At the r2SCAN level, Sr3Ti3O6(BO3)2 [P-62m] (no spin) shows an average volume per atom of 12.1 Å³/atom. At the r2SCAN level, ordered Hg1.5Cd1.5Sb2Se6 [R3] shows an average volume per atom of 33.0 Å³/atom. At the HSE06 level, Na2Li2Cu2Se3 [I4mm] shows an average volume per atom of 18.6 Å³/atom. According to r2SCAN, the zirconium ruthenium silicide Zr2Ru3Si [R-3m] has an average volume per atom of 16.0 Å³/atom. At the r²SCAN+rVV10 level, the rubidium yttrium telluride RbYTe2 [P63/mmc] shows an average volume per atom of 36.8 Å³/atom. According to r2SCAN, Pr2O2Te [I4/mmm] has an average volume per atom of 21.9 Å³/atom. Experimentally, it has a volume of 21.16 Å³/atom (diffraction). According to r2SCAN, the rubidium lithium antimonide RbLi2Sb [Pmmn] has an average volume per atom of 29.7 Å³/atom. At the r2SCAN level, Li7Be4Si3B [P-43m] shows an average volume per atom of 11.4 Å³/atom. According to r²SCAN+rVV10, ordered WOBr0.5Cl1.5 [Cm] has an average volume per atom of 19.5 Å³/atom. According to PBE, Sn3IrPO4 [R3] has an average volume per atom of 15.9 Å³/atom. At the vdW-DF3-opt2 level, Ta2PdS6 [C2/m] shows an average volume per atom of 19.2 Å³/atom. Experimentally, Ta2PdS6 (C2/m) has a volume of 19.25 Å³/atom (diffraction). At the r²SCAN+rVV10 level, Zr2SiAsTe2 [Pccm] shows an average volume per atom of 23.3 Å³/atom. According to r²SCAN+rVV10, the thallium barium iodide Tl4BaI6 [I4/mmm] has an average volume per atom of 39.7 Å³/atom. At the r2SCAN level, the barium titanium molybdenum oxide Ba2TiMoO6 [Fm-3m] shows an average volume per atom of 13.0 Å³/atom. At the r²SCAN+rVV10 level, In3TeI [Cmcm] shows an average volume per atom of 35.6 Å³/atom. According to r2SCAN, the cesium titanium copper arsenide CsTi2Cu2As3 [P-4m2] has an average volume per atom of 22.2 Å³/atom. At the r2SCAN level, Mg2Pt4Si [I4/mmm] shows an average volume per atom of 15.5 Å³/atom. According to r²SCAN+rVV10, Pb2Si2PoO8 [C2/m] has an average volume per atom of 13.3 Å³/atom. At the r2SCAN level, ZrNb2O6F2 [Cmm2] shows an average volume per atom of 15.2 Å³/atom. At the r2SCAN level, the potassium barium chromium oxide K2BaCr2O8 [R-3m] shows an average volume per atom of 15.5 Å³/atom. At the r2SCAN level, CrVO4-type gallium orthophosphate [Cmcm] shows an average volume per atom of 10.3 Å³/atom. Experiment gives GaPO4 (P3121) a volume of 12.60 Å³/atom (173 K, diffraction). According to rev-vdW-DF2, the thallium iridium iodide TlIrI6 [R-3m] has an average volume per atom of 43.2 Å³/atom. At the r2SCAN level, CsYMgTe3 [Cmcm] shows an average volume per atom of 38.4 Å³/atom. According to r²SCAN+rVV10, InAlS2 [I4/mcm] has an average volume per atom of 22.3 Å³/atom.